First-principles data

With vdW-DF2, we obtain for GaIn2AlO6 [R3, #146] a theoretical VBM–CBM gap of 1.99 eV.
Calculations on tetragonal BiNaOTe [P4/nmm, #129] with SevenNet-l3i5 (machine-learned potential) yield a second-order elastic constant C<sub>11</sub> of 87.44 GPa, a second-order elastic constant C<sub>12</sub> of 53.17 GPa, a second-order elastic constant C<sub>13</sub> of 31.89 GPa, a second-order elastic constant C<sub>33</sub> of 74.19 GPa and a second-order elastic constant C<sub>44</sub> of -0.78 GPa.
With TASK, we obtain for GaN [P63/mmc] a theoretical min. direct gap of 2.339 eV. As measured, GaN (P63mc) has a band gap of 3.5 eV (bulk).
With PBEsol+D3(BJ), we obtain for trigonal Ga<sub>4</sub>Se<sub>3</sub>Te [P3m1, #156] a hole effective mass (harmonic mean over directions) of 0.133 mₑ.
With r²SCAN, we obtain for tetragonal FeMnPt<sub>6</sub> [P4/mmm, #123] (+1% uniaxial strain along [110]) a mean ε<sub>trans</sub> of -0.317 %.
With PBEsol, we obtain for orthorhombic CN<sub>2</sub>Ta<sub>3</sub> [Amm2, #38] (+0.8% uniaxial strain along [100]) (remark: doubtful: the average over energy may be far from the value at the Fermi level itself, and can even change the other way) an electronic density of states near the Fermi level (within about 0.2 eV) of 0.221 states/eV per atom.
With GFN1-xTB (tight binding), we obtain for Si2CGe [I-42d] (+2% biaxial strain in the (001) plane, other dimensions held) a lowest zone-centre optic mode frequency (negative when imaginary) of 152.4 1/cm.
Calculations on triclinic GeS<sub>3</sub>SeSn [P1, #1] (-1.5% biaxial strain in the (001) plane) with SevenNet-l3i5 (machine-learned potential) yield a strain energy per atom of 0.506 meV/atom and a half-trace of the in-plane stress tensor (compression negative) of -0.188 GPa.
Calculations on tetragonal Mn<sub>5</sub>Pt<sub>2</sub>Re [P4/mmm, #123] with SevenNet-l3i5 (machine-learned potential) (remark: doubtful: it relaxed to a cell whose proportions differ from the given one's by over 8%) yield a formation energy from the elements of -0.10 eV per atom.
With LDA+U, we obtain for monoclinic GeO<sub>8</sub>Si<sub>3</sub> [C2/m, #12] (on the lattice of SnSi3O8) a theoretical VBM–CBM gap of 2.43 eV.
Calculations on corundum-type gallia (+3% biaxial strain in the (0001) plane, other dimensions held) with PET-MAD-S 1.6 (machine-learned potential) yield a strain energy per atom of 28.86 meV/atom and a half-trace of the in-plane stress tensor (compression negative) of 14.96 GPa.
Calculations on orthorhombic Co<sub>7</sub>Hf<sub>4</sub>In<sub>15</sub>Ti<sub>4</sub> [Imm2, #44] with PBE yield a cell parameter a of 9.135 Å, a unit cell dimension b of 9.194 Å and a c lattice constant of 13.03 Å.
With HSEsol, we obtain for trigonal CSeSn<sub>2</sub>Te<sub>5</sub> [P3m1, #156] (on the lattice of Ge2SeCTe5) a theoretical VBM–CBM gap of 0.00 eV.
Calculations on Al2PAs [P3m1] (-0.75% biaxial strain in the (0001) plane) with PBEsol yield a theoretical min. direct gap of 2.068 eV.
With PBE+D3(BJ), we obtain for monoclinic Hf<sub>2</sub>I<sub>3</sub>P<sub>3</sub> [Pm, #6] (+2% biaxial strain in the (001) plane) an average volume per atom of 29.7 Å³ per atom.
With PBE, we obtain for a two-dimensional structure of tungsten disulphide (WS<sub>2</sub>) a theoretical VBM–CBM gap of 1.82 eV.
With SCAN, we obtain for B5P2As2Sb [I-4m2] a hole effective mass (harmonic mean over directions) of 0.260 mₑ.
Calculations on tetragonal Ba<sub>2</sub>Cu<sub>3</sub>LuO<sub>6</sub> [P4/mmm, #123] with SCAN (remark: doubtful) yield an electronic density of states near the Fermi level (within about 0.4 eV) of 0.223 states/eV per atom.
With GW (G0W0 from PBE), we obtain for La2S2Te [I4/mmm] (at 4 GPa) a theoretical min. direct gap of 1.540 eV.
Calculations on alpha-BiBO with PBEsol yield an average volume per atom of 12.0 Å³ per atom. In experiments on it, the volume is 11.13 Å³/atom (diffraction).
With PET-MAD-S 1.6 (machine-learned potential), we obtain for Li2MgSn [P63/mmc] (remark: without LO-TO splitting) a highest Γ-point phonon frequency of 361 1/cm.
Calculations on orthorhombic Au<sub>4</sub>Sb<sub>4</sub>SiSn [Amm2, #38] with PBE (remark: doubtful) yield an electronic density of states near the Fermi level (within about 0.2 eV) of 0.515 states/eV per atom.
With LDA, we obtain for trigonal CdS<sub>2</sub>Zn [P3m1, #156] (on the lattice of CdZnSe2) a polycrystalline shear modulus in the Voigt-Reuss-Hill approximation of 24.52 GPa, a Hill Young's modulus E<sub>H</sub> of 60.26 GPa, a second-order elastic constant C<sub>11</sub> of 68.22 GPa, a second-order elastic constant C<sub>12</sub> of 22.32 GPa and a second-order elastic constant C<sub>13</sub> of 16.27 GPa.
With PET-MAD-S 1.6+D3(BJ) (machine-learned potential), we obtain for trigonal AlGa<sub>7</sub>P<sub>8</sub> [P3m1, #156] (-2% biaxial strain in the (0001) plane) an average volume per atom of 19.4 Å³ per atom.
Calculations on hexagonal Rb3Sb [P63/mmc] (+1.2% biaxial strain in the (0001) plane) with PBEsol yield a strain energy per atom of 1.134 meV/atom and a half-trace of the in-plane stress tensor (compression negative) of 0.330 GPa.
Calculations on trigonal Hf<sub>3</sub>S<sub>4</sub>Te<sub>4</sub>W [P3m1, #156] (on the lattice of WMo3S4Te4) with PBE yield an electronic density of states near the Fermi level (within about 0.4 eV) of 0.574 states/eV per atom.
With PBEsol, we obtain for monoclinic N<sub>7</sub>Sc<sub>4</sub>Y<sub>3</sub> [Cm, #8] (-3% biaxial strain in the (001) plane) a theoretical VBM–CBM gap of 0.00 eV.
Calculations on tetragonal FeLa<sub>2</sub>O<sub>6</sub>Sc [P4/mmm, #123] (at 5 GPa) with PBE yield an electronic density of states near the Fermi level (within about 0.2 eV) of 0.407 states/eV per atom and a spin polarisation of the electronic states near the Fermi level of -77.81 %.
Calculations on InAlCdO4 [R3m] with SevenNet-0 (machine-learned potential) yield a polycrystalline shear modulus in the Voigt-Reuss-Hill approximation of 34.88 GPa, a Hill Young's modulus E<sub>H</sub> of 96.93 GPa, a second-order elastic constant C<sub>11</sub> of 191.5 GPa, a second-order elastic constant C<sub>12</sub> of 110.0 GPa, a second-order elastic constant C<sub>13</sub> of 119.7 GPa and a second-order elastic constant C<sub>33</sub> of 246.4 GPa.
With PBE0, we obtain for LuBi2FeO6 [R3] a magnetization M of 0.50 μB per atom.
Calculations on monoclinic MgO<sub>2</sub>Zn [Cm, #8] with GLLB-SC yield a theoretical min. direct gap of 3.964 eV. Experimentally, MgO2Zn (alloy, P63mc) has a band gap of 4.5 eV (film).
Calculations on hexagonal MoS<sub>2</sub>Te<sub>2</sub>W [P-6m2, #187] (-1% biaxial strain in the (10-10) plane) with rev-vdW-DF2 yield a c lattice constant of 13.07 Å, a mass density of 7.891 g/cc, a nearest-neighbor distance averaged over all atoms of 2.577 Å, a shortest W–X distance (X in the first shell) of 2.710 Å, a maximum first-shell W–neighbour separation r<sub>max</sub> of 2.717 Å and a strain along the (10-10) plane normal of 0.611 %.